According to hybrid DFT (HSE06), Cu$_{3}$ScO$_{6}$ [#65] (remark: without scattering by spins, k-mesh untested) has a κ$_{lat}$ (a axis, 300 K, HSE06 BTE) of 10.93 W/(m·K), a HSE06 phonon thermal conductivity in the b direction at 300 K from Boltzmann transport theory of 9.89 W/(m·K), a c-axis lattice thermal conductivity at 300 K from the Boltzmann transport equation with HSE06 of 11.26 W/(m·K), a direction-averaged LTC in the isotopically pure limit at 300 K (phonon BTE at the HSE06 level) of 10.73 W/(m·K) and a largest eigenvalue of the κ$_{l}$ tensor at 300 K (HSE06 + BTE) of 11.26 W/(m·K).
At the DFT (r2SCAN) level, Ca$_{3}$La$_{2}$C$_{10}$ [#71] shows a transparency bandwidth above the lowest plasmon energy of 1.14 eV, a width of the photon-energy interval showing hyperbolic behaviour of 0.05 eV, a C* of 43, a CIE 1976 lightness (L*) of 26, a CIE a* of 42 and a yellowness (b*) of -9.
According to DFT (r2SCAN), ZnHf$_{2}$S$_{4}$ [#164] has a bulk modulus K of 56 GPa.
According to r2SCANh, ordered ZnI$_{2.5}$Cl$_{0.5}$ [#51] has an optical dielectric constant of 3.80, a frequency of the lowest-lying optic mode at the zone centre of -6 1/cm and a highest Γ-point phonon frequency including LO–TO splitting of 301 1/cm.
At the r2SCAN+rVV10 level, ordered Rb$_{0.5}$Na$_{0.5}$SnSb [#156] shows a shear modulus μ of 16 GPa and a Young's modulus of elasticity of 39 GPa.
At the HSE06+D3 level, AlSeBr [#160] shows a ΔH$_{f}$ of -1.1 eV/atom.
In the lab, MgAl2S4 (Pnma) shows a volume of 19.10 Å³/atom (diffraction). At the DFT (r2SCAN) level, MgAl2S4 [Fd-3m] shows a mean atomic volume of 19 Å³ per atom.
According to DFT (r2SCAN), Na$_{2}$BiSbSe$_{4}$ [#14] has an ε$_{s}$ of 47.
At the r2SCAN+rVV10 level, PrNdTe$_{2}$ [#123] shows a bulk modulus K of 64 GPa.
According to strained cells' levels (r2SCAN, without spin-orbit coupling), Li2Ti2CoIrSi2 [I-42d] (temperature: 900, bands: hse06, carriers: holes, doping: 19) has a DP constant for holes of 1.6 eV.
At the DFT (r2SCAN) level, CaSc3O2N2 [R-3m] shows a polarization contrast in reflectance at 633 nm of 33 points, an avg. imaginary dielectric constant from band-to-band transitions (800–2500 nm) of 11.3, an average 700–1350 nm optical absorption per particle volume for a small spherical nanoparticle in water of 30.0 μm² per μm³ and an average 400–700 nm optical absorption per particle volume for a small spherical nanoparticle in water of 13.6 μm² per μm³.
At the Boltzmann equation in the hybrid HSE06 level, MgZnO2 [P-4m2] (temperature: 300) shows a directionally averaged HSE06 κ$_{L}$ at 300 K of 44.1 W/(m·K), a smallest principal value of the HSE06 BTE lattice thermal conductivity tensor at 300 K of 35.15 W/(m·K), a highest-to-lowest directional ratio of lattice thermal conductivity κ$_{l}$ at 300 K obtained by solving the BTE with HSE06 of 1.38, a mode-averaged relative phonon linewidth ⟨Γ/ω⟩ (HSE06 + BTE, 300 K) of 0.82 % and a relative coherence contribution to the lattice thermal conductivity at 300 K (BTE, HSE06) of 0.31 %.
According to HSE06 with spin-orbit coupling, Hg3O(NO3)N [P3m1] has a direct–fundamental bandgap difference ΔE$_{g}$ in HSE06 with SOC of 0.47 eV, a valley splitting Δ$_{v}$ of the valence band edge at the HSE06 level of 7 meV and a relative weight of the Rashba component in the HSE06 conduction-band-edge spin texture of 100 %.
At the DFT (r2SCAN) level, Na$_{4}$Ga$_{3}$Si$_{3}$O$_{12}$Br [#218] shows a bulk modulus K of 61 GPa.
According to DFT (r2SCAN), Cu$_{4}$Ge$_{3}$O$_{8}$ [#166] has a ρ$_{calc}$ of 6.11 g/cc, an energy relative to competing phases of 114 meV/atom and a cohesive energy of 4.51 eV/atom.
In experiments on LaNbO4 (monoclinic fergusonite, C2/c), the band gap is 4.35 eV (powder, UV-vis diffuse reflectance). According to DD-r2SCANH with spin-orbit coupling, LaNbO4 [Cmc21] has a calculated bandgap energy of 5.1 eV.
According to DFT (r2SCAN), Co$_{3}$NiSi$_{8}$ [#221] has a magnetization M of 0.0 Bohr magnetons per atom.
At the DFT (r2SCAN) level, HfTaCN [#123] shows a magnetization M of 0.0 Bohr magnetons per atom.
According to DFT (r2SCAN), a NaCoPdO$_{4}$(121) slab [#74] (no spin) (remark: may be polar) has a surface energy σ of 1.4 J m-2.
At the Boltzmann equation in r2SCAN level, LiLa$_{2}$VO$_{6}$ [#5] (temperature: 300) shows a direction-averaged lattice contribution to the thermal conductivity at 300 K from Boltzmann transport theory at the r2SCAN level of 4.81 W/(m·K), a smallest principal value of the lattice thermal conductivity tensor at 300 K calculated with the r²SCAN functional of 2.45 W/(m·K), a κ$_{L}$,max/κ$_{L}$,min (r2SCAN, 300 K) of 2.5, a r2SCAN average phonon linewidth-to-frequency ratio at 300 K of 2.2 % and a wave-like tunneling fraction of the lattice thermal conductivity at 300 K from the Boltzmann transport equation with r2SCAN of 7.45 %.
At the DFT (PBEsol) level, a MnFeAl$_{4}$N$_{6}$(0001) slab [#160] shows a surface energy σ of 1.6 J m-2.
According to HSE06 with spin-orbit coupling, Hg$_{3}$Mo$_{8}$Se$_{16}$ [#166] has a SOC-induced band gap narrowing (HSE06) of 0.04 eV.
At the Boltzmann transport at a constant relaxation time (r2SCAN's bands fitted to HSE06's, with spin-orbit coupling) level, Hg2W3MoSe6S2 [P-3m1] (temperature: 600, bands: hse06, doping: 19) shows a thermopower at 600 K for 10¹⁹ cm⁻³ hole doping within the constant scattering time approximation of 378 uV/K, a hole conductivity effective mass at 600 K and a carrier concentration of 10¹⁹ cm⁻³ of 0.47 m_e, a Fermi surface complexity factor at a hole concentration of 10¹⁹ cm⁻³ and 600 K of 2.9, a maximum p-type power factor at 600 K (τ = 10 fs) of 25.1 μW/(cm K²), a (S²σ)_max for hole doping along the highest-PF axis (CRTA, τ = 10 fs, T = 600 K) of 37.8 μW/(cm K²) and a best-to-worst-axis S²σ ratio at 600 K, at the hole concentration that maximizes the best-axis S²σ of 1000.
At the DFT (r2SCAN) level, Ti$_{3}$Pd$_{2}$CdO [#227] shows a ρ$_{calc}$ of 7.85 g/cc, an energy relative to competing phases of 104 meV/atom, a cohesive energy of 4.79 eV/atom and a density of states at the Fermi level of 0.56 per eV per atom.
At the r2SCAN+rVV10 level, Ti$_{3}$Ta [#225] shows a largest local moment of 0.97 μB, a saturation magnetisation μ_0M_s of 0.23 T and an absolute value of the spin polarization at E$_{F}$ of 14 %.
According to DFT (r2SCAN), ScNb$_{3}$N$_{3}$ [#221] has a calculated bandgap energy of 0.0 eV.
In the lab, LaBN2 (P-1) shows a volume of 12.64 Å³/atom (diffraction). At the r2SCAN+rVV10 level, LaBN2 [Cmc21] shows a mean atomic volume of 13 Å³ per atom.
At the r2SCAN+rVV10 level, the (118) surface of Li2CdZnGa6As8 [Pmm2] shows a surface energy σ of 0.8 J m-2.
As measured, ZrSiO4 (I41/amd) has a thermal conductivity of 0.0401 W/(cm K) (zircon, single crystal, in the basal plane, 318.7 K, natural crystal with some impurity). According to DFT (r2SCAN), zircon (ZrSiO$_{4}$) (temperature: 300) has a maximum directional lattice thermal conductivity at 300 K from the Boltzmann transport equation with r2SCAN of 24.14 W/(m·K), a lattice contribution to the thermal conductivity at 300 K (directional average, single isotope per element, r2SCAN + BTE) of 21.93 W/(m·K), a fractional four-phonon contribution to the inverse lifetime of heat-carrying phonons at 300 K from Boltzmann transport theory at the r2SCAN level of 3.7 %, a thermal-conductivity-weighted median phonon mean free path at 300 K from r2SCAN BTE calculations of 54.8 nm, an a-axis lattice thermal conductivity at 300 K (r2SCAN, phonon BTE) of 20.20 W/(m·K) and a r2SCAN lattice thermal conductivity κ$_{L}$ in the b direction at 300 K from the phonon Boltzmann equation of 20.20 W/(m·K).
According to DFT (r2SCAN), Rh$_{2}$B [#194] has a ρ$_{calc}$ of 10.43 g/cc, a cohesive energy of 5.94 eV/atom and a density of states at the Fermi level of 0.781 per eV per atom.
At the DFT (r2SCAN) level, a CaBeO$_{2}$(11-21) slab [#152] shows a surface energy σ of 1.4 J m-2.
At the DFT (r2SCAN) level, a Ni$_{4}$SiB(210) slab [#6] (no spin) shows a surface energy σ of 2.1 J m-2.